First-principles data

PBE+U gives CoCrO(AsO4) in C2/c a density of 4.58 g/cm³.
r²SCAN predicts that ordered Cs0.75Rb0.25Pb in Cc has a volume of 50.0 Å³ per atom.
r²SCAN+U gives Cr2VO7 in P1 a density of 3.42 g/cm³ and an energy above competing phases of 24 meV/atom.
r²SCAN predicts that ThNiP in P6_3/mmc has a net moment of 0.00 μB per atom.
r²SCAN+rVV10 predicts that CsFeSeS in C2/m has a volume of 29.6 Å³ per atom.
r²SCAN predicts that ZrVAs in I4/mmm has a shear modulus of 73 GPa and a Young's modulus of 192 GPa.
GGA-PBE gives MgV2B6 in R-3m a net moment of 0.00 μB per atom.
r²SCAN gives TaRe2B6 in R-3m a bulk modulus of 329 GPa.
HSE gives Rb2PtI5 in P4/mmm a calculated band gap of 0.93 eV.
r²SCAN predicts that LiLa2RuO6 in P21/c has a calculated band gap of 1.28 eV.
r²SCAN+rVV10 predicts that LaAcAg2As4 in Cmm2 has a volume of 23.5 Å³ per atom.
r²SCAN gives Au3Ga in Cmcm a net moment of 0.00 μB per atom.
GGA-PBE gives KBiFe2O5 in P4/mmm a magnetisation μ0M in PBE of 0.00 T.
r²SCAN predicts that MoF3 in Pnma has an energy of formation of -2.58 eV per atom.
When Li4PbO4 (orthorhombic, Cmcm) is measured, the density is 4.98 g/cm³. r²SCAN gives Li4PbO4 in P-43m a density of 5.17 g/cm³, an energy above competing phases of 43 meV/atom and a cohesive energy of 3.98 eV/atom.
r²SCAN+U gives KV4O2F5 in Pmm2 a density of 4.15 g/cm³ and an energy above competing phases of 101 meV/atom.
GGA-PBE predicts that Cr3HC2O2 in P-6m2 has a bulk modulus of 229 GPa.
r²SCAN+rVV10 gives CrOF in Cmcm a calculated band gap of 2.05 eV.
Experimentally, TlF (Pbcm) has a volume of 21.68 Å³/atom (diffraction). r²SCAN+rVV10 gives TlF in Pbcm a volume of 20.5 Å³ per atom.
HSE predicts that Zr3N3IF3 in P-1 has a calculated least direct gap of 1.79 eV.
GGA-PBEsol predicts that CsNa2Pb2Cl7 in I4/mmm has a calculated band gap of 2.09 eV.
r²SCAN predicts that In2SiTe5 in Imm2 has a volume of 35.5 Å³ per atom.
r²SCAN predicts that BaIr2Ge2 in I4/mmm has a volume of 21.4 Å³ per atom.
r²SCAN+rVV10 predicts that Sr2Lu2S5 in Cm has a calculated least direct gap of 1.58 eV.